Formula & Symmetry & Functional & Result & experiment \\
\hline
NaBH$_{4}$ & P4$_{2}$/nmc, no. 137 & vdW-DF-cx & isotropic shear modulus 11.7 GPa; Young's modulus (isotropic average) 29.5 GPa; Poisson's ratio (polycrystalline average) 0.257 & - \\
2H-MoSe$_{2}$ & - & r²SCAN & isotropic shear modulus 25.4 GPa; Young's modulus (isotropic average) 61.6 GPa; Poisson's ratio (polycrystalline average) 0.211; elastic stiffness constant C$_{11}$ 173 GPa; elastic stiffness constant C$_{12}$ 43.0 GPa; elastic stiffness constant C$_{33}$ 20.6 GPa & C11 191 GPa (single crystal, micro-Brillouin light scattering), C12 49 GPa (single crystal, micro-Brillouin light scattering), C33 54.9 GPa (femtosecond pump-probe) \\
Cr$_{2}$AlC MAX phase & - & vdW-DF3-opt2 & isotropic shear modulus 136 GPa; Young's modulus (isotropic average) 327 GPa; Poisson's ratio (polycrystalline average) 0.202; elastic stiffness constant C$_{11}$ 358 GPa; elastic stiffness constant C$_{12}$ 72.3 GPa; elastic stiffness constant C$_{13}$ 107 GPa & shear modulus 105 GPa (polycrystal, ultrasonic speeds of sound), Young's modulus 299 GPa (polycrystal, parallel to compaction direction, sample density 4.95 g/cm3), Poisson's ratio 0.2 \\
lillianite Pb$_{3}$Bi$_{2}$S$_{6}$ & - & OFR2 & isotropic shear modulus 15.2 GPa; Young's modulus (isotropic average) 41.6 GPa; Poisson's ratio (polycrystalline average) 0.371; elastic stiffness constant C$_{11}$ 96.1 GPa; elastic stiffness constant C$_{12}$ 41.2 GPa; elastic stiffness constant C$_{13}$ 31.9 GPa & - \\